Computed values

Compound & Symmetry & Method & Result & experiment \\
\hline
Fe13Ga3 & Amm2, orthorhombic & r²SCAN+DMFT at 600 K with a fixed double counting & magnetic ions' share of the states at the poorer edge of the gap by DMFT, taken as 0 if there is no gap or a wide band sets it 0.00 %; mean lasting moment of the Fe atoms by DMFT 1.57 μB & - \\
As2O8Sr3 & R-3m, rhombohedral & r²SCAN+rVV10 & density 5.04 g/cm³; energy above competing phases -174 meV/atom; cohesive energy 5.26 eV/atom & - \\
CaNi4O8 & R-3m, rhombohedral & r²SCAN & largest atomic moment 1.66 μB; magnetisation 0.00 T; lead of parallel spins over the best other order -5 meV per magnetic atom & - \\
cyclododecasulfur (S) & - & r²SCAN+rVV10 & density 2.09 g/cm³; energy above competing phases 13 meV/atom; cohesive energy 3.04 eV/atom & density 2.02 g/cm³ (cyclododecasulfur (S12), orthorhombic, single crystal, X-ray); S (Fddd): cohesive energy 279 kJ/mol (enthalpy of atomization) \\
Al2CCoTa3 & Fd-3m, cubic & r²SCAN & shear modulus 169 GPa; Young's modulus 407 GPa & - \\
B3CoV & Cmcm, orthorhombic & r²SCAN & volume 8 Å³/atom & volume 7.95 Å³/atom (diffraction) \\
RhGe & Pnma & the RPA on formation and cohesion (on r²SCAN's orbitals) & cohesive energy by the RPA 5.29 eV per atom; formation energy by the RPA -0.53 eV per atom & formation enthalpy -113.8 kJ/mol (direct synthesis calorimetry) \\
GaSn3Sr2 & P6_3/mmc, hexagonal & r²SCAN & volume 31 Å³/atom & - \\